Mg₃SiO₅ (space group R3̄, #148) by r2SCAN meta-GGA => ΔEf -2.89 eV/atom
MoBr₃ (space group C2/m, #12) by rev-vdW-DF2 => computed electronic band gap 0.77 eV
CsCuO (space group Cmcm, #63) by AFQMC on cohesion (against r²SCAN) => AFQMC correction to E_coh -0.08 eV/atom
EuHgSn (space group P6₃mc, #186) by r²SCAN+rVV10 => computed electronic band gap 0.00 eV
K₃Ba(C₂)(CN)₃ (space group Amm2, #38) by G0W0@HSE06 => lowest direct HSE06+G0W0 bandgap 6.08 eV, smallest vertical gap relative to the band gap Eg, both from HSE06-based G₀W₀ 0.41 eV
Ba₇Ir₆O₁₉ (space group C2/m, #12) by a test of r²SCAN's magnetic order (no splitting calculated) => mean altermagnetic spin-splitting energy calculated with the HSE06 hybrid functional 0.000 eV
KNiCrF₆ (space group Imma, #74) by r²SCAN+U => volumetric mass density 3.31 g/cm³, formation energy ΔEcp relative to the most competing phases 17 meV atom⁻¹
RbSnBr3 (space group Pnma) by r²SCAN+rVV10 => mass of bromine liberated in step 1 relative to initial sample mass 27.0 %
TlInBr2 (space group Amm2) by r2SCAN meta-GGA => formation energy ΔEcp relative to the most competing phases -2 meV atom⁻¹
Tl₂Te₃ (space group Immm, #71) by r²SCAN+rVV10 => ΔEf -0.21 eV/atom [lab value: Tl2Te3 (C2/c): formation enthalpy -90.2 kJ/mol, or -0.187 eV per atom (at 298 K, by electromotive force measurements)]
Pd₂OCl₂ (space group I4₁/amd, #141) by HSE06 hybrid DFT => computed Eg^dir 2.76 eV
thortveitite-type Mn₂As₂O₇ by r²SCAN+U => current spin polarization P (maximized over direction) 0.0 %, largest altermagnetic band splitting 0.00 eV, avg. altermagnetic splitting ΔE_avg 0.000 eV
KAg3Cd(CN)6 (space group P312) by r2SCAN meta-GGA => computed Eg^dir 2.72 eV
K2SiN2 (space group Ibam) by HSE06 hybrid DFT => computed electronic band gap 3.42 eV
FeF₃ (space group P6₃22, #182), double counting: following, kelvin: 600 by PBEsol+DMFT at 600 K, paramagnetic => DMFT spectral gap in the paramagnetic state 5.8 eV, largest long-lived local moment along one axis in paramagnetic DMFT 4.8 Bohr magnetons, maximum DMFT instantaneous local moment √⟨m_z²⟩ 4.83 Bohr magnetons
BaOs₂Ir₄P₂ (space group P4/mmm, #123) by r2SCAN meta-GGA => volume 17.2 Å³ per atom
pyrochlore Lu₂Ge₂O₇ (space group Fd3̄m, #227) by DD-r²SCANH with spin-orbit coupling => lowest direct band-to-band transition energy minus band gap in DD-r2SCANH 0.19 eV
YTa2B2 (space group Cmmm) by r2SCAN meta-GGA => net magnetization 0.00 μB/atom
Fe7Pd (space group Im-3m) by r2SCAN meta-GGA => highest magnetic moment on any atom 2.98 Bohr magnetons, magnetization 2.35 T, magnitude of the spin polarisation of the Fermi-level density of states 25 %, energy by which FM order is favored over the best competing order 200 meV per magnetic atom
MnNb₃O₆ (space group C2/m, #12) by r²SCAN+U => net magnetization 0.00 μB/atom
MgCdO2 (space group P4/mmm) by r2SCAN meta-GGA => ΔEf -1.96 eV/atom
GdThTe₆ (space group Amm2, #38) by r²SCAN+rVV10 => volumetric mass density 7.72 g/cm³, formation energy ΔEcp relative to the most competing phases 4 meV atom⁻¹, atomization energy per atom 4.33 eV/atom, D(EF) 0.22 per eV per atom
Li₂Ti₂O₅ (space group Ccc2, #37) by DFT (PBE) => net magnetization 0.00 μB/atom
Fe3Co5B2 (space group P4/mbm) by r2SCAN meta-GGA => ΔEf -0.18 eV/atom
MgMn₂O₄ (space group I4₁/amd, #141) by DFT (PBE) => volumetric mass density 4.20 g/cm³, formation energy ΔEcp relative to the most competing phases -11 meV atom⁻¹, atomization energy per atom 5.08 eV/atom
Tl₂Pb₃Se₄ (space group R3̄m, #166) by r2SCAN meta-GGA => net magnetization 0.00 μB/atom
alpha-ZrNI (space group Pmmn, #59) by r²SCAN+D3 => computed Eg^dir 1.67 eV
Pt₅ZnSi (space group P4/mmm, #123) by r2SCAN meta-GGA => volume 15.2 Å³ per atom
LiVTc₂O₆ (space group R3, #146) by r²SCAN+U => volume 10.3 Å³ per atom
BaLa₂Se₄ (space group I4̄2d, #122) by r²SCAN+rVV10 => volumetric mass density 6.13 g/cm³, formation energy ΔEcp relative to the most competing phases -11 meV atom⁻¹, atomization energy per atom 5.45 eV/atom
VTc₃Ru₂Rh₂ (space group Pmm2, #25) by r2SCAN meta-GGA => G-modulus 152 GPa, E-modulus 391 GPa
RaThTi₂O₆ (space group P2₁, #4) by r²SCAN+U => ΔEf -3.43 eV/atom